First-principles data

crystal; space group; system; method; remark; result; experimental value
fergusonite TaLuO₄; C2/c, monoclinic; Fe_Ta defect, 1 in 4; PBEsol; doubtful; calculated width of the largest electronic gap close to EF 0.950 eV; -
Sn₂HgMgP₄; I4̄, tetragonal; Pb_Sn defect (site 2 of 2), 1 in 8; HSE06; -; "calculated width of the largest electronic gap close to EF 1.129 eV; calculated ε(lowest unoccupied) − ε(highest occupied) 1.129 eV"; -
Zn7S2Se5; Cm; neutral Se vacancy (site 5 of 5), 42-atom cell; B3LYP; -; "calculated width of the largest electronic gap close to EF 2.693 eV; calculated ε(lowest unoccupied) − ε(highest occupied) 2.693 eV"; -
Zn₂HgS₃; R3m, rhombohedral; Al_Zn defect (site 1 of 2), 1 in 8; HSE06; -; "calculated width of the largest electronic gap close to EF 1.419 eV; calculated ε(lowest unoccupied) − ε(highest occupied) 0.000 eV"; -
MoZnO₄; C2/m, monoclinic; Va_Zn⁰ defect (site 2 of 2), 24-atom cell; DD-RSH-CAM; -; "calculated width of the largest electronic gap close to EF 5.648 eV; calculated ε(lowest unoccupied) − ε(highest occupied) 5.648 eV"; undoped MoZnO4 (wolframite, P2/c): band gap 3.22 eV
YSeF; Pnma, orthorhombic; Hᵢ⁰ defect, 24-atom cell; HSEsol; -; "calculated width of the largest electronic gap close to EF 0.972 eV; calculated ε(lowest unoccupied) − ε(highest occupied) 0.647 eV; total magnetization of the cell 0.996 Bohr magnetons; highest spin magnetic moment among all atomic sites 0.194 Bohr magnetons"; -
scheelite-type ScVO4; I41/a; In substituting for Sc, 1 in 4; HSE06; -; "calculated width of the largest electronic gap close to EF 3.852 eV; calculated ε(lowest unoccupied) − ε(highest occupied) 3.852 eV"; undoped ScVO4 (I41/amd): optical gap 3.49 eV (77 K, lowest band of the luminescence excitation spectrum)
Al₄In₃N₇; Imm2, orthorhombic; Alᵢ⁰ defect, 28-atom cell; HSE06; -; "calculated width of the largest electronic gap close to EF 0.944 eV; calculated ε(lowest unoccupied) − ε(highest occupied) 0.000 eV"; -
CdCu₂SiS₃Te; Cm, monoclinic; P_S defect (site 1 of 2), 1 in 12; PBEsol; -; "calculated width of the largest electronic gap close to EF 0.561 eV; calculated ε(lowest unoccupied) − ε(highest occupied) 0.000 eV"; -
Mg3Cd2HgTe6; P3m1; -; RS-DDH; -; "calculated width of the largest electronic gap close to EF 1.449 eV; calculated ε(lowest unoccupied) − ε(highest occupied) 1.449 eV"; -
Mg₂SiO₄; Cmc2₁, orthorhombic; Mo_Si defect, 1 in 6; HSE06; -; "calculated width of the largest electronic gap close to EF 2.063 eV; calculated ε(lowest unoccupied) − ε(highest occupied) 2.063 eV; total magnetization of the cell 2 Bohr magnetons"; undoped Mg2SiO4 (forsterite, Pnma): optical gap 7.5 eV (single crystal, onset of absorption, possibly excitonic, band gap may be higher, optical transmission)
Rb2KAg3Sb2; #166; neutral K antisite on the Rb site, 32-atom simulation cell; HSE06; -; "calculated width of the largest electronic gap close to EF 1.840 eV; calculated ε(lowest unoccupied) − ε(highest occupied) 1.840 eV"; -
Pb5CdS6; C2/m; Bi substituting for Pb (site 3 of 3), 1 in 15; HSE06; -; "calculated width of the largest electronic gap close to EF 1.218 eV; calculated ε(lowest unoccupied) − ε(highest occupied) 0.000 eV"; -
Zn₂HgCd₃Te₆; Pm, monoclinic; Cl_Te defect (next to 1 Cd and 3 Zn), 1 in 12; HSE06; -; "calculated width of the largest electronic gap close to EF 1.028 eV; calculated ε(lowest unoccupied) − ε(highest occupied) 0.000 eV"; -
ScInS3; Cc; -; DD-r2SCANH; -; "calculated width of the largest electronic gap close to EF 3.039 eV; calculated ε(lowest unoccupied) − ε(highest occupied) 3.039 eV"; -
ZrPbK₂Se₄; P2/m, monoclinic; Seᵢ⁰ defect, 32-atom cell; HSE06; -; "calculated width of the largest electronic gap close to EF 1.342 eV; calculated ε(lowest unoccupied) − ε(highest occupied) 1.342 eV"; -